Q: What does GGA-PBEsol give for AlB2-type TiB2 in P6/mmm (+1% biaxial strain in the (0001) plane) (remark: without LO-TO splitting)?
A: The top optical phonon is 858 cm⁻¹.

Task: estimate the PET-OMAD-S (machine-learned potential) result for AgMo<sub>3</sub> in Pm-3m.
Answer: longitudinal speed of sound in a polycrystal 5.623 km/s, transverse speed of sound in a polycrystal 2.740 km/s and elastic Debye temperature 368.6 K

Task: estimate the GGA-PBEsol result for YNiSb in F-43m (+3% uniaxial strain along [001], other dimensions held).
Answer: energy relative to the unstrained cell 10.77 meV/atom and uniaxial stress, positive in tension 5.487 GPa

Q: What does GGA-PBE give for B1 ZrC (at 6 GPa) (remark: without LO-TO splitting)?
A: The top optical phonon is 441 cm⁻¹.
Measurements on ZrC (Fm-3m) at ambient pressure find a zone-centre TO phonon of 13 THz (zone-centre optical mode, TO and LO not distinguished).

Q: What does r²SCAN give for zinc-blende HfC in F-43m?
A: The volume is 15.8 Å³ per atom.

Task: estimate the r²SCAN result for AlB2-type NbB2 in P6/mmm.
Answer: volume 9.2 Å³ per atom

Task: estimate the GFN1-xTB (tight binding) result for ordered AlAs<sub>0.5</sub>P<sub>0.5</sub> in P-4m2 (1 + 1 superlattice).
Answer: volume 21.5 Å³ per atom

Q: What does PET-MAD-S 1.6 (machine-learned potential) give for rock-salt MgS (at 10 GPa)?
A: The volume is 15.9 Å³ per atom.
In experiments on MgS (Fm-3m) at ambient pressure, the volume is 17.61 Å³/atom (diffraction).

Q: What does r²SCAN give for AuCu3-type YIn<sub>3</sub> (at 2 GPa)?
A: The resistivity at 300 K is 12.1 μΩ cm.
As measured, YIn3 (Pm-3m) at ambient pressure has a resistivity of 8 μΩ cm (single crystal, 295 K, four-wire resistance).

Q: What does GGA-PBEsol give for hcp Re in P6<sub>3</sub>/mmc (at 8 GPa)?
A: The change in volume is -1.892 %.

Task: estimate the r²SCAN result for InAuPdAg in P3m1.
Answer: volume 20.6 Å³ per atom

Task: estimate the GGA-PBEsol result for Al<sub>3</sub>P<sub>2</sub>Sb in I-4m2 (+0.8% biaxial strain in the (001) plane).
Answer: lowest optical phonon at the zone centre (negative if imaginary) 78.68 cm⁻¹, mean lattice thermal conductivity at 300 K 25.14 W/(m K), lattice thermal conductivity across the c axis at 300 K 30.77 W/(m K) and mean lattice thermal conductivity at 300 K with a single isotope of each element 25.45 W/(m K)

Task: estimate the GGA-PBEsol result for hexagonal ZnTe in P6<sub>3</sub>mc.
Answer: lattice constant a 4.269 Å, lattice constant c 7.029 Å, density 5.776 g/cm³, mean distance to the nearest neighbour 2.620 Å, shortest distance from Zn to its first shell of neighbours 2.620 Å and longest distance from Zn to its first shell of neighbours 2.626 Å
Measurements on it find a = 4.27, c = 6.99 Å (diffraction). Measurements on ZnTe (F-43m) find a density of 5.64 g/cm³ (300 K).

Q: What does PET-OMAD-S (machine-learned potential) give for C15 ScAl<sub>2</sub>?
A: The shear modulus (Hill average) is 60.31 GPa, the Young's modulus (Hill average) is 144.7 GPa, the elastic constant C11 is 167.9 GPa, the elastic constant C12 is 36.33 GPa, the elastic constant C44 is 56.89 GPa and the Poisson's ratio (Hill average) is 0.199.

Q: What does GGA-PBEsol give for rock-salt CsH?
A: The lattice constant a is 6.260 Å, the density is 3.627 g/cm³ and the mean distance to the nearest neighbour is 3.130 Å.
In the lab, it shows a = 6.388 Å (rocksalt) and a density of 3.42 g/cm³ (cubic, 298 K).

Task: estimate the GGA-PBE result for Ti in Fm-3m (+0.8% biaxial strain in the (111) plane).
Answer: density of states within about 0.2 eV of the Fermi level 1.748 states/eV per atom, mean Fermi velocity 3.318 10⁵ m/s, Drude plasma energy (mean over directions) 5.665 eV, Drude plasma energy (in the basal plane) 5.678 eV, Drude plasma energy (along c) 5.639 eV and resistivity times mean free path, ρλ (mean over directions) 5.596 10⁻¹⁶ Ω m²
As measured, unstrained Ti (P63/mmc) has a plasma energy of 2.52 eV (Drude fit by eye to infrared optical constants).

Task: estimate the GGA-PBE result for Ta2Re3 in R-3m.
Answer: theoretical band gap 0.00 eV
When Ta2Re3 (phase not stated) is measured, the band gap is 0 eV (a metal, no gap).

Task: estimate the PET-OMAD-S (machine-learned potential) result for BGaAs2 in P-4m2.
Answer: volume 17.8 Å³ per atom

Q: What does GGA-PBEsol give for RuRhAgCu in F-43m (on the lattice of RuRhAgAl)?
A: The net moment is 0.34 μB per atom.

Q: What does GGA-PBEsol give for tetragonal PtS?
A: The lowest optical phonon at the zone centre (negative if imaginary) is 107.5 cm⁻¹, the mean lattice thermal conductivity at 300 K is 57.70 W/(m K), the lattice thermal conductivity across the c axis at 300 K is 58.45 W/(m K), the lattice thermal conductivity along the c axis at 300 K is 56.20 W/(m K) and the mean lattice thermal conductivity at 300 K with a single isotope of each element is 59.87 W/(m K).

Task: estimate the Stillinger-Weber (force field) result for CdTe.
Answer: volume 34.0 Å³ per atom
When it is measured, the volume is 34.01 Å³/atom (diffraction).

Task: estimate the GGA-PBE result for HfNiGe in F-43m.
Answer: volume 16.9 Å³ per atom

Q: What does GGA-PBEsol give for hcp Hf?
A: The elastic constant C13 is 74.48 GPa, the elastic constant C33 is 210.3 GPa, the elastic constant C44 is 52.06 GPa, the Poisson's ratio (Hill average) is 0.288, the longitudinal speed of sound in a polycrystal is 3.725 km/s and the transverse speed of sound in a polycrystal is 2.031 km/s.
Measurements on it find a C13 of 66 GPa (experimental value quoted from Landolt-Börnstein), a C33 of 197 GPa (hcp, single crystal), a C44 of 55.7 GPa (hexagonal, single crystal, 293 K), a Poisson's ratio of 0.26 (hcp, 298 K), a longitudinal speed of sound of 3840 m/s, or 3.84 km/s (polycrystal) and a transverse speed of sound of 2000 m/s, or 2 km/s (hcp).

Task: estimate the GGA-PBEsol result for Mg3ZnF8 in Immm.
Answer: density 3.622 g/cm³, mean distance to the nearest neighbour 1.992 Å, lattice constant a 6.153 Å, lattice constant b 6.568 Å, lattice constant c 6.586 Å and mean distance from Mg to its 6 nearest neighbours 1.995 Å

Task: estimate the optB88-vdW result for LaPd<sub>2</sub>Pb in P4/mmm (remark: doubtful: the cell and its end members may not have kept one structure).
Answer: energy of mixing from LaPb3 and LaPd3 in the Pm-3m structure 140.5 meV/atom

Task: estimate the r²SCAN result for NbWCo<sub>6</sub> in P-6m2.
Answer: bulk modulus 285 GPa

Task: estimate the LDA result for HInO<sub>2</sub> in Pmn2<sub>1</sub>.
Answer: volume 9.5 Å³ per atom
Experimentally, it has a volume of 9.80 Å³/atom (diffraction).

Task: estimate the LDA result for ScCu<sub>2</sub>Al in Fm-3m.
Answer: volume 13.8 Å³ per atom

Task: estimate the HSE06@PBE result for InAl<sub>2</sub>PAs<sub>2</sub> in P3m1.
Answer: theoretical band gap 1.58 eV

Task: estimate the GW (G₀W₀@PBE) result for CaMg<sub>2</sub>N<sub>2</sub> in P-3m1.
Answer: theoretical band gap 3.18 eV
Experimentally, it has a band gap of 3.2 eV (trigonal P-3m1, powder, 300 K, diffuse reflectance).

Task: estimate the GGA-PBEsol result for ZrPt<sub>3</sub> in P6<sub>3</sub>/mmc (on the lattice of ZrNi3).
Answer: mean distance to the nearest neighbour 2.602 Å and mean distance from the Pt site to its 12 nearest neighbours 2.612 Å

Q: What does GGA-PBEsol give for YCo<sub>3</sub>B<sub>2</sub> in P6/mmm?
A: The elastic constant C33 is 325.2 GPa, the elastic constant C44 is 142.4 GPa, the Poisson's ratio (Hill average) is 0.255, the longitudinal speed of sound in a polycrystal is 7.285 km/s, the transverse speed of sound in a polycrystal is 4.178 km/s and the elastic Debye temperature is 630.7 K.
Measurements on it find a Debye temperature of 573 K (calorimetric, specific heat).